Compound & Space group & System & Functional & Result & observed \\
\hline
Pb$_{5}$S$_{2}$SeTe$_{2}$ & I4mm & +2.4% biaxial strain in the (110) plane & DFT-r2SCAN & lattice parameter a 4.460 Å; c-axis lattice parameter 32.74 Å; mass density 7.318 g cm⁻³; average distance from each atom to its closest neighbor 2.932 Å; shortest Se–neighbor distance in the first coordination shell 2.847 Å; maximum distance from Se to its first-shell neighbors 3.204 Å & - \\
RbKCdO2 & I4mm & - & DFT-HSE06 & lattice parameter a 4.047 Å; c-axis lattice parameter 14.40 Å; mass density 3.788 g cm⁻³; average distance from each atom to its closest neighbor 2.282 Å; shortest O–neighbor distance in the first coordination shell 1.967 Å; maximum distance from O to its first-shell neighbors 1.968 Å & - \\
ZrTi3Se12 & Cm & +0.5% uniaxial strain along [100] & HSE06+D3 & lattice parameter a 10.66 Å; cell length b 7.173 Å; c-axis lattice parameter 10.22 Å; mass density 5.490 g cm⁻³; average distance from each atom to its closest neighbor 2.455 Å; shortest Zr–neighbor distance in the first coordination shell 2.675 Å & - \\
ScGe2SbTe5 & P3m1 & at 1 GPa & r²SCAN+rVV10 & lattice parameter a 4.178 Å; c-axis lattice parameter 16.93 Å; mass density 6.165 g cm⁻³; average distance from each atom to its closest neighbor 2.907 Å; shortest Sb–neighbor distance in the first coordination shell 2.946 Å; maximum distance from Sb to its first-shell neighbors 3.227 Å & - \\
WO3 & P-421m & +1% biaxial strain in the (110) plane & DFT-HSE06 & lattice parameter a 7.565 Å; c-axis lattice parameter 3.929 Å; mass density 6.850 g cm⁻³; average distance from each atom to its closest neighbor 1.783 Å; shortest O–neighbor distance in the first coordination shell 1.754 Å; maximum distance from O to its first-shell neighbors 2.011 Å & unstrained WO3 (P21/c): density 7.16 g/cm³ \\
VTiO$_{4}$ & Pmc2$_{1}$ & +1.5% biaxial strain in the (001) plane & DFT-PBEsol & lattice parameter a 3.837 Å; cell length b 8.844 Å; c-axis lattice parameter 5.791 Å; mass density 2.751 g cm⁻³; average distance from each atom to its closest neighbor 1.825 Å; shortest V–neighbor distance in the first coordination shell 1.755 Å & - \\
CdHgBeTe3 & I4mm & at 1 GPa & DFT-PBEsol & lattice parameter a 4.095 Å; c-axis lattice parameter 17.26 Å; mass density 8.087 g cm⁻³; average distance from each atom to its closest neighbor 2.757 Å; ⟨d$_{NN}$⟩ (Be site, 6-fold coordination) 2.807 Å & - \\
Sn$_{2}$MoZrS$_{8}$ & C2/m & +1.2% uniaxial strain along [100] & DFT-r2SCAN & lattice parameter a 12.77 Å; cell length b 7.376 Å; c-axis lattice parameter 7.137 Å; mass density 4.025 g cm⁻³; average distance from each atom to its closest neighbor 2.494 Å; shortest Mo–neighbor distance in the first coordination shell 2.429 Å & - \\
chalcopyrite CdSiAs$_{2}$ & I-42d & - & DFT-r2SCAN & lattice parameter a 5.920 Å; c-axis lattice parameter 10.94 Å; mass density 5.029 g cm⁻³; average distance from each atom to its closest neighbor 2.437 Å & a = 5.883 Å (chalcopyrite, 298 K), density 5.12 g/cm³ (chalcopyrite, 298 K, X-ray) \\
MgCd5ZnTe7 & R3m & +2% uniaxial strain along [11-20] & DFT-r2SCAN & lattice parameter a 4.574 Å; c-axis lattice parameter 78.37 Å; mass density 5.346 g cm⁻³; average distance from each atom to its closest neighbor 2.789 Å; shortest Te–neighbor distance in the first coordination shell 2.654 Å; maximum distance from Te to its first-shell neighbors 2.841 Å & - \\
ZnSiO3 & R32 & -1.5% biaxial strain in the (0001) plane & DFT-PBEsol & lattice parameter a 4.843 Å; c-axis lattice parameter 12.88 Å; mass density 5.386 g cm⁻³; average distance from each atom to its closest neighbor 1.827 Å; shortest O–neighbor distance in the first coordination shell 1.778 Å; maximum distance from O to its first-shell neighbors 1.929 Å & unstrained ZnSiO3 (ilmenite, R-3): density 5.253 g/cm³ (X-ray density, powder X-ray diffraction) \\
Fe$_{2}$P$_{2}$O$_{7}$ & C2/m & - & DFT-HSE06 & lattice parameter a 6.517 Å; cell length b 7.983 Å; c-axis lattice parameter 4.732 Å; mass density 3.924 g cm⁻³; average distance from each atom to its closest neighbor 1.614 Å; lattice angle β of the conventional cell 100.9 degrees & - \\
Al6BAs7 & R3m & - & DFT-r2SCAN & lattice parameter a 3.935 Å; c-axis lattice parameter 67.78 Å; mass density 3.820 g cm⁻³; average distance from each atom to its closest neighbor 2.374 Å & - \\
CuPt$_{4}$Ni$_{3}$ & P4/mmm & +3% uniaxial strain along [001] & DFT-PBEsol & lattice parameter a 2.667 Å; c-axis lattice parameter 14.70 Å; mass density 16.20 g cm⁻³; average distance from each atom to its closest neighbor 2.623 Å; shortest Pt–neighbor distance in the first coordination shell 2.613 Å; maximum distance from Pt to its first-shell neighbors 2.673 Å & - \\
HgPbCdMgSe$_{4}$ & I-4 & at 1.5 GPa & DFT-HSE06 & lattice parameter a 6.216 Å; c-axis lattice parameter 12.40 Å; mass density 5.961 g cm⁻³; average distance from each atom to its closest neighbor 2.630 Å; shortest Se–neighbor distance in the first coordination shell 2.563 Å; maximum distance from Se to its first-shell neighbors 2.909 Å & - \\
Mo$_{3}$NbSe$_{7}$Te & P3m1 & -1% biaxial strain in the (0001) plane & r²SCAN+D3(BJ) & lattice parameter a 3.337 Å; c-axis lattice parameter 26.17 Å; mass density 6.983 g cm⁻³; average distance from each atom to its closest neighbor 2.554 Å; shortest Te–neighbor distance in the first coordination shell 2.700 Å; maximum distance from Te to its first-shell neighbors 2.700 Å & - \\
CrPt2 & Cmcm & - & DFT-r2SCAN & lattice parameter a 3.767 Å; cell length b 11.96 Å; c-axis lattice parameter 3.966 Å; mass density 16.43 g cm⁻³; average distance from each atom to its closest neighbor 2.670 Å & - \\
SrCaPd2O6 & Amm2 & -2.4% uniaxial strain along [010] & DFT-r2SCAN & lattice parameter a 7.517 Å; cell length b 3.064 Å; c-axis lattice parameter 10.12 Å; mass density 6.221 g cm⁻³; average distance from each atom to its closest neighbor 2.087 Å; shortest Pd–neighbor distance in the first coordination shell 1.996 Å & - \\
W$_{2}$TaB$_{4}$ & Immm & - & DFT-r2SCAN & lattice parameter a 3.093 Å; cell length b 3.205 Å; c-axis lattice parameter 13.88 Å; mass density 14.28 g cm⁻³; average distance from each atom to its closest neighbor 2.047 Å; shortest B–neighbor distance in the first coordination shell 1.824 Å & - \\
L21 GaIr$_{2}$Mn & - & - & DFT-PBEsol & lattice parameter a 6.011 Å; mass density 15.57 g cm⁻³; average distance from each atom to its closest neighbor 2.603 Å & a = 6.05 Å (L21, 298 K) \\
Cu$_{2}$Pt$_{3}$Ba & P6/mmm & +2.4% uniaxial strain along [0001] & DFT-r2SCAN & lattice parameter a 5.481 Å; c-axis lattice parameter 4.203 Å; mass density 12.90 g cm⁻³; average distance from each atom to its closest neighbor 2.719 Å; shortest Ba–neighbor distance in the first coordination shell 3.164 Å; maximum distance from Ba to its first-shell neighbors 3.453 Å & - \\
Sn$_{6}$Cu$_{4}$AuCo & P-3m1 & at 10 GPa & DFT-r2SCAN & lattice parameter a 4.000 Å; c-axis lattice parameter 15.05 Å; mass density 9.732 g cm⁻³; average distance from each atom to its closest neighbor 2.529 Å; shortest Cu–neighbor distance in the first coordination shell 2.423 Å; maximum distance from Cu to its first-shell neighbors 2.655 Å & - \\
Cu$_{2}$BaO$_{2}$ & I4$_{1}$/amd & +1% biaxial strain in the (001) plane & DFT-r2SCAN & lattice parameter a 5.783 Å; mass density 5.902 g cm⁻³; average distance from each atom to its closest neighbor 1.989 Å; maximum distance from Ba to its first-shell neighbors 2.894 Å; ε$_{⊥}$ (normal to the (001) plane) -0.825 % & unstrained Cu2BaO2 (I41/amd): a = 5.722, c = 10.064 Å (diffraction) \\
Ir$_{5}$Cr & Cmmm & spins parallel & DFT-PBEsol & lattice parameter a 3.795 Å; cell length b 11.37 Å; c-axis lattice parameter 3.800 Å; mass density 20.52 g cm⁻³; average distance from each atom to its closest neighbor 2.648 Å & - \\